Computed values

LuCo3 (R-3m) by revPBE => magnetic moment 0.94 μB per atom
rutile iridium dioxide by vdW-DF2 => magnetic moment 0.00 μB per atom
hexagonal AlCe3 by AM05 => magnetic moment 0.00 μB per atom
orthorhombic iron ditelluride by PBE => magnetic moment 0.00 μB per atom
B20 manganese monosilicide (P213) by PBE => magnetic moment 0.49 μB per atom; vs experiment: saturation moment per atom 0.2 μB (cubic B20, single crystal, SQUID magnetometry)
columbite nickel niobate by r²SCAN+D4 => magnetic moment 0.22 μB per atom
BaTm2CuO5 (Pnma) by r²SCAN+U (remark: in its own antiferromagnetic order; 4f moments left out) => magnetic moment 0.00 μB per atom
Er (P63/mmc) by revPBE (remark: 4f moments left out) => magnetic moment 0.00 μB per atom; vs experiment: saturation moment per atom 9.1 μB (0 K)
diyttrium carbide electride (R-3m) by r2SCAN => magnetic moment 0.10 μB per atom
dicobalt silicide (Pnma) by LAK (remark: in its own antiferromagnetic order) => magnetic moment 0.00 μB per atom
half-Heusler titanium cobalt antimonide (F-43m) by optB86b-vdW => magnetic moment 0.00 μB per atom
pentavanadium trisilicide (I4/mcm) by r²SCAN+rVV10 => magnetic moment 0.00 μB per atom